Computed values

formula, space group, case, lab value, method, remark, result
ordered Mg0.75Zn0.25Te, P-43m, "ε_biax = +4.5% in the (111) plane, all other strains zero", -, MS1, -, elastic strain energy 33.79 meV per atom; mean in-plane stress σ∥ (positive = tensile) 3.437 GPa
ordered Mg2Si0.5Ge0.5O4, I-4, -, -, r²SCAN+D3(BJ)-ATM, -, E_form -2.78 eV/atom
CdSnZn2Te4, I-4, uniaxially strained by -0.75% along [001], -, PBEsol, -, elastic strain energy 0.092 meV per atom; tension-positive uniaxial stress -0.118 GPa
ZrWTi2Si4, Pm, -, -, WC, -, calculated band gap 0.00 eV
Zr3PtSe8, P-3m1, at 1.5 GPa, -, HSE06+D3(BJ), -, volume per atom 22.0 Å3/atom
Ga2SiSe, I-42d, -, -, PBEsol+D3(BJ), -, volume per atom 22.7 Å3/atom
Al4NPAs2, Pm, with the lattice vectors of Ga4NPAs2, -, HSE06, -, calculated lowest direct bandgap 0.387 eV
CN, Pnnm, -, "CN (Pbca): highest zone-centre phonon = 2340 cm⁻¹ (20 K, Raman spectroscopy)", PBEsol, without LO-TO splitting, ω_max(Γ) 1330 1/cm
HfTa2WO10, P4, with the lattice vectors of HfV2WO10, -, r2SCAN, -, calculated band gap 2.05 eV
tetragonal ZrO2, -, -, "Young's modulus = 200 GPa (tetragonal, ceramic); ZrO2 (phase not stated): shear modulus = 95 GPa (ceramic, 298 K, dense, CaO-stabilised)", PET-OMAD-S (machine-learned potential), -, isotropic shear modulus μ (Hill approximation) 80.51 GPa; VRH-averaged elastic modulus E 210.6 GPa; C11 362.0 GPa; C12 206.9 GPa; C13 64.30 GPa; C33 296.5 GPa
Ba2Lu2O5, P4/mmm, at 8 GPa, -, PBEsol, -, "minimum optical phonon frequency ω_min at the Γ point (imaginary modes negative) 47.98 1/cm; relative permittivity εr (electronic contribution, averaged over directions) 4.595; isotropically averaged refractive index n(λ → ∞) 2.144; birefringence Δn (ne − no) 0.047"
In2AlP2As, P3m1, (0001) in-plane biaxial strain of +0.5%, -, N12, -, volume per atom 24.2 Å3/atom